Calculated properties

orthorhombic K₂TeOF₄ (Cmcm) by PBEsol (remark: doubtful) -> orientationally averaged effective hole mass (harmonic average) 6.471 mₑ
27R-SiC (R3m), -2.4% uniaxial strain along [1-100] by PET-OMat-S (machine-learned potential) -> V/N 10 Å^3/atom [measured: unstrained SiC (27-layer polytype, R3m): volume = 10.34 Å³/atom (diffraction)]